| Formula | Functional | Volume [Å³/atom] | experiment |
|---|---|---|---|
| AlB2-type ScB2 | PBEsol | 10 | volume = 10.08 Å³/atom (diffraction) |